rutile MgF2 (P42/mnm); GGA-PBEsol (remark: of the electrons alone, at long wavelengths); refractive index: 1.43; birefringence: 0.0133; vs lab value: refractive index = 1.39 (at 500 nm, wavelength approximate), size of the birefringence = 0.012 (single crystal, at 589.3 nm)
1T-ZrS2 (No. 164), on the r2SCAN+rVV10 structure; HSE (remark: on the structure from r²SCAN+rVV10, of the electrons alone, at long wavelengths); refractive index: 2.71; birefringence: 0.751; vs lab value: refractive index = 3.14 (at 589 nm, middle principal value)
diamond cubic Si (Fd-3m), on the r2SCAN structure; r2SCAN with independent particles and HSE06's gap, at long wavelengths; refractive index: 3.26; birefringence: 0.000; vs lab value: refractive index = 3.5 (at 1300 nm)
parascandolaite (KMgF3); HSEsol (remark: of the electrons alone, at long wavelengths); refractive index: 1.42; birefringence: 0.000; vs lab value: refractive index = 1.404 (powder, at 589 nm, grain immersion)
spinel CdCr2Se4, on the r2SCAN+rVV10 structure; HSE (remark: on the structure from r²SCAN+rVV10, of the electrons alone, at long wavelengths); refractive index: 2.96; birefringence: 0.000; vs lab value: refractive index = 3.02 (spinel, 298 K)
antifluorite Mg2Si; BLYP (remark: of the electrons alone, at long wavelengths); refractive index: 3.91; birefringence: 0.000; vs lab value: refractive index = 3.65
1:2 ordered perovskite Ba3MgTa2O9; HSE06+D3 (remark: of the electrons alone, at long wavelengths); refractive index: 2.02; birefringence: 0.0198
wolframite-type MnMoO4 (No. 13); PBE0 (remark: of the electrons alone, at long wavelengths); refractive index: 2.26; birefringence: 0.215; vs lab value: MnMoO4 (C2/m): refractive index = 2.11 (mean index, strongly birefringent)
tetragonal ADA (NH6AsO4), on the r2SCAN+D4 structure; r²SCAN (remark: of the electrons alone, at long wavelengths); refractive index: 1.58; birefringence: 0.0898; vs lab value: refractive index = 1.5766 (at 589 nm, in the basal plane, 298 K)
B1 CaS, on the r2SCAN structure; r2SCAN with independent particles and r2SCAN's gap, at long wavelengths; refractive index: 2.20; birefringence: 0.000
Ba2TbNbO6 (No. 87); HSE06+D3 (remark: of the electrons alone, at long wavelengths); refractive index: 2.06; birefringence: 0.0160
B1 KBr; RPBE (remark: of the electrons alone, at long wavelengths); refractive index: 1.53; birefringence: 0.000; vs lab value: refractive index = 1.5594 (fcc, at 589 nm)
perovskite ErFeO3; HSE (remark: of the electrons alone, at long wavelengths); refractive index: 2.22; birefringence: 0.0550
perovskite RbMnF3 (Pm-3m), on the r2SCAN+U structure; r2SCAN+U with independent particles and G0W0's gap, at 589 nm; refractive index: 1.49; birefringence: 0.000; vs lab value: refractive index = 1.483 (powder, at 589 nm, grain immersion)
CaC2-type BaO2; GGA-PBEsol (remark: of the electrons alone, at long wavelengths); refractive index: 1.92; birefringence: 0.0668; vs lab value: refractive index = 1.85 (at 589 nm, greatest principal value)
CTGS (Ca3Ga3TaSi2O14); HSE (remark: of the electrons alone, at long wavelengths); refractive index: 1.77; birefringence: 0.0575
danburite (CaSi2B2O8); revPBE+D3 (remark: of the electrons alone, at long wavelengths); refractive index: 1.68; birefringence: 0.00719; vs lab value: refractive index = 1.633 (danburite, at 589 nm), size of the birefringence = 0.006 (danburite, single crystal, at 589 nm)
8H hexagonal perovskite LiBa4Ta3O12; HSE (remark: of the electrons alone, at long wavelengths); refractive index: 2.03; birefringence: 0.0587
KI (Fm-3m); r2SCAN+D3 (remark: of the electrons alone, at long wavelengths); refractive index: 1.67; birefringence: 0.000; vs lab value: refractive index = 1.7184 (cubic, at 405 nm)
B1 KF; GGA-PBEsol (remark: of the electrons alone, at long wavelengths); refractive index: 1.42; birefringence: 0.000; vs lab value: refractive index = 1.362 (at 589 nm)
rock-salt RbI (Fm-3m); GGA-PBE (remark: of the electrons alone, at long wavelengths); refractive index: 1.65; birefringence: 0.000; vs lab value: refractive index = 1.61 (at 10600 nm)
BaEu2ZnO5 (Pnma); HSE (remark: of the electrons alone, at long wavelengths); refractive index: 2.05; birefringence: 0.0278
BiTeI (No. 156), on the r2SCAN+rVV10 structure; GGA-PBEsol (remark: on the structure from r²SCAN+rVV10, of the electrons alone, at long wavelengths); refractive index: 3.45; birefringence: 0.812
Na2SO4-V; GGA-PBEsol (remark: of the electrons alone, at long wavelengths); refractive index: 1.51; birefringence: 0.0160; vs lab value: refractive index = 1.484 (orthorhombic), size of the birefringence = 0.015 (thenardite, single crystal, at 589 nm)